First-principles data

Compound  Space group  System  Theory  Remark  Result  experimental value
TiMo2Si2C5  R3m  neutral Si vacancy (site 1 of 2), 40 atoms per supercell, pure elements as reference  rev-vdW-DF2  doubtful: it includes the strain energy of another functional's geometry  energy of formation 5.7 eV  -
InGa6As7  Imm2  Sn-for-As substitution (site 4 of 4), 1/14 substitution  MACE-MPA-0 (machine-learned potential)  -  energy of substitution 1.0 eV  -
CsAlH2  Cmcm  (100)-oriented surface, d_slab = 14.8 Å  LDA  -  ionization energy 2.5 eV  -
CsCO3  R-3c  (11-20)-oriented surface, d_slab = 11.9 Å  PBEsol  -  electron work function 6.1 eV  -
Be3N2  -  (10-10) film, about 7 Å thick, with Mg for the outermost Be  r²SCAN  -  ionization energy 3.4 eV  -
CaTl2HgF6  P1  neutral Tl vacancy (6-fold site), 30-atom cell  DD-r2SCANH  -  calculated energy gap between occupied and unoccupied states 3.045 eV; net spin magnetisation per cell 1 Bohr magnetons; maximum site-projected spin moment 0.414 Bohr magnetons  -
hexagonal perovskite BaNiO3  -  Sc-for-Ba substitution, 1/6 substitution  r2SCAN+rVV10  -  net spin magnetisation per cell 1 Bohr magnetons; maximum site-projected spin moment 0.831 Bohr magnetons  -
rhombohedral perovskite BiAlO3  -  vanadium-for-Al substitution, V doping level: 25%  B3PW91  doubtful: the run may have ended in a false, metastable or unconverged electronic or spin state  calculated maximum bandgap in the neighbourhood of the Fermi energy 1.288 eV; calculated energy gap between occupied and unoccupied states 0.000 eV  -
InGa2AlP4  Amm2  Sb-for-P substitution (site 6 of 6), 1/16 substitution  r²SCAN  -  cell length a 3.964 Å; lattice parameter b 7.935 Å; c-axis length 22.47 Å; avg. dopant–NN distance (4 neighbors) 2.596 Å; relative change in volume per atom 2.408 %  -
rhombohedral CrCl3  R-3  Pt-for-Cr substitution, 1/8 substitution  LDA  -  calculated maximum bandgap in the neighbourhood of the Fermi energy 0.985 eV; calculated energy gap between occupied and unoccupied states 0.000 eV  undoped CrCl3 (R-3): optical gap 1.76 eV (single crystal, low-temperature absorbance)
TiCoSi  P-62m  Ag-for-Ti substitution, 1/9 substitution  MACE-MPA-0 (machine-learned potential)  -  energy of substitution 2.6 eV  -
In3Ga2PAs4  Cm  (010)-oriented surface, d_slab = 8.3 Å  LDA  doubtful: it includes the strain energy of another functional's geometry  surface energy 0.7 J/m2  -
Sr2Ag4ZnSn3  P-4m2  neutral Ag vacancy (site 2 of 3), 30-atom host supercell  vdW-DF3-opt2  -  density of states within about 0.4 eV of the Fermi energy 0.490 states/eV per atom  -
CuAu-ordered CuAlSe2  -  Zn-for-Cu substitution, 1/8 substitution  vdW-DF2  doubtful: the moment doesn't fit the electron count, so bands are partly filled on this k-mesh  net spin magnetisation per cell 0.628 Bohr magnetons; maximum site-projected spin moment 0.055 Bohr magnetons  -
FeSi-type RuSi  P213  Co-for-Si substitution, 1/16 substitution  r²SCAN  -  energy of substitution 2.4 eV  -
Pb4SnS4Se  Imm2  (010)-oriented surface, d_slab = 5.9 Å  HSE06  -  surface energy 0.1 J/m2  -